rev-vdW-DF2 run on ZrV₂C (space group Cmcm) finished: volume = 12.7 Å³/atom
r²SCAN run on NaO (space group Cmce) finished: volume = 12.9 Å³/atom [lab value: NaO (P-62m): volume 12.48 Å³/atom (diffraction)]
HSE run on Hf2MnIr2NiAl2 (space group P-4m2) finished: volume = 14.8 Å³/atom
PET-OMAD-S (machine-learned potential) run on Pd3Hf (space group Pm-3m) finished: volume = 15.5 Å³/atom [lab value: Pd3Hf (P63/mmc): volume 15.57 Å³/atom (diffraction)]
GAM run on PdB2SiO6 (space group R-3) finished: volume = 9.3 Å³/atom
rev-vdW-DF2 run on Re₃S₄Se₂ (space group P3m1) finished: volume = 18.6 Å³/atom
HISS run on TaNb (space group Pmm2) finished: volume = 18.0 Å³/atom
r²SCAN run on Ta₂Si (space group I4/mcm), +1.6% strain applied along the [100] axis finished: volume = 16.1 Å³/atom